r²SCAN predicts that Cu3Pt (Pm-3m) has a formation energy of -0.2 eV per atom. Experiment gives Cu3Pt (Pm-3m) a formation enthalpy of -43.19 kJ/mol, or -0.1119 eV/atom (powder, direct synthesis calorimetry).

GGA-PBE gives Cu19Ag2Ni7 (P4/mmm) a formation energy of 0.1 eV per atom.

GGA-PBEsol predicts that Al3YN4 (C2/m) has an average volume per atom of 12 Å³ per atom.

PBE+D3(BJ) gives Mo3WS8 (Pmm2) (+1.2% biaxial strain in the (010) plane) a directionally averaged hole effective mass (harmonic mean) of 0.658 m_e, a ΔE vs. the undeformed cell of 3.971 meV atom⁻¹ and an average in-plane normal stress (+ tensile, − compressive) of 3.256 GPa.

PW91 predicts that an ultrathin sheet of SnZrSe4 (+2% biaxial strain in its plane) has a density of states within about 0.2 eV of the Fermi energy of 0.259 states/eV per atom, a ΔE vs. the undeformed cell of 7.026 meV atom⁻¹ and an average in-plane stress (tensile positive) of 1.242 N/m.

MACE-MPA-0 (machine-learned potential) gives CoFe2Mn (Pmmm) an incompressibility of 165 GPa.

r2SCAN0 predicts that GaCu2ScO4 (P-3m1) has a calculated smallest direct gap of 4.757 eV.

PET-OMat-S (machine-learned potential) predicts that Al2GaIn2As5 (Imm2) has an average volume per atom of 26 Å³ per atom.

GGA-PBEsol predicts that AlCuAuPt (Pmmm) (at 9 GPa) has an average volume per atom of 14 Å³ per atom.

GGA-PBE predicts that HfZrNi6 (P-6m2) (+2% uniaxial strain along [11-20]) has a unit-cell parameter a of 5.297 Å, a lattice constant c of 4.280 Å, a theoretical density of 9.799 g/cm³, a ⟨dNN⟩ of 2.530 Å, a min. Ni–1NN distance of 2.485 Å and a longest Ni–neighbour distance in the first coordination sphere of 2.898 Å.

r²SCAN gives nickel selenide (P4_2/mmc) (+1.5% uniaxial strain along [001]) a unit-cell parameter a of 3.468 Å, a lattice constant c of 6.160 Å, a theoretical density of 6.173 g/cm³, a ⟨dNN⟩ of 2.319 Å, a min. Ni–1NN distance of 2.319 Å and a longest Ni–neighbour distance in the first coordination sphere of 2.319 Å. As measured, unstrained NiSe (phase not stated) has a density of 7.2 g/cm³ (300 K).

GGA-PBEsol predicts that AlPtRhFe (Pmmm) has a density of states within about 0.2 eV of the Fermi energy of 0.821 states/eV per atom, a mean carrier speed at the Fermi energy of 2.834 10⁵ m/s, a spin polarization ratio near the Fermi energy of -69.65 % and a largest single-site spin moment (m_max) of 2.990 μB.

rev-vdW-DF2 gives W3NbSe5Te3 (P3m1) a formation energy of -0.4 eV per atom.

EAM (force field) gives CuNiCo3 (R3m) a VRH shear modulus G of 66.26 GPa, a VRH-averaged elastic modulus E of 175.1 GPa, a C11 of 281.0 GPa, a C12 of 119.3 GPa, a C13 of 92.80 GPa and a C33 of 296.8 GPa.

r²SCAN gives CuCo (P-6m2) (-1.6% biaxial strain in the (11-20) plane) a total magnetic moment per atom of 0.9 μB/atom.

HSE gives Mn2HfSr3O9 (P4mm) a calculated VBM–CBM gap of 0.0 eV.

rev-vdW-DF2 predicts that Mo2WNbSe8 (Pmm2) (remark: doubtful) has a density of states within about 0.4 eV of the Fermi energy of 0.290 states/eV per atom.

GGA-PBE predicts that Rh (P63/mmc) has an average volume per atom of 14 Å³ per atom. In the lab, Rh (Fm-3m) shows a volume of 13.75 Å³/atom (diffraction).

PET-MAD-S 1.6 (machine-learned potential) gives Cd6SeTe5 (Cm) an incompressibility of 39 GPa.

PBE+D3(BJ) predicts that TlSbO2 (P4mm) (-2.25% biaxial strain in the (001) plane) has a ΔE vs. the undeformed cell of 9.953 meV atom⁻¹ and an average in-plane normal stress (+ tensile, − compressive) of -3.757 GPa.

r²SCAN predicts that GaInHgTe4 (I-4) (+2.25% biaxial strain in the (001) plane, other dimensions held) has a calculated VBM–CBM gap of 1.0 eV.

GGA-PBE predicts that Tm3Co3Ga8 (Immm) has a unit-cell parameter a of 4.097 Å, a length of lattice vector b of 9.619 Å and a lattice constant c of 12.05 Å.

GGA-PBEsol predicts that orthorhombic BaCl2 (Pnma) (-0.75% biaxial strain in the (100) plane) (remark: without LO-TO splitting) has a highest phonon wavenumber at q = 0 (without LO–TO splitting) of 208 1/cm.

GGA-PBEsol gives LiRbGe2 (Imm2) an electron band mass of 0.59 m_e.

PET-OMat-S (machine-learned potential) gives Ag2GaFeTe4 (I-4) an average volume per atom of 31 Å³ per atom.

GW (G0W0 from PBE) gives LiYOTe (P3m1) a calculated VBM–CBM gap of 1.3 eV.

r2SCAN+D3(BJ) predicts that CuBiOCl2 (Cmcm) has a formation energy of -0.9 eV per atom.

GGA-PBEsol predicts that EuLaO3 (P3m1) has a largest single-site spin moment (m_max) of 6.036 μB.

GGA-PBEsol predicts that BaSr2Sn3O9 (P4/mmm) (+0.8% biaxial strain in the (001) plane) has a calculated VBM–CBM gap of 1.0 eV.

GGA-PBE gives MgCd2S2Se (P3m1) an average volume per atom of 26 Å³ per atom.

GLLB-SC gives Sn3HfO8 (I-42m) a directionally averaged hole effective mass (harmonic mean) of 1.522 m_e.

GGA-PBE gives NiPt3Si4 (Pm) (-2% biaxial strain in the (001) plane) a longest Si–neighbour distance in the first coordination sphere of 2.687 Å and an out-of-plane strain ε⊥ for the (001) orientation of 2.061 %.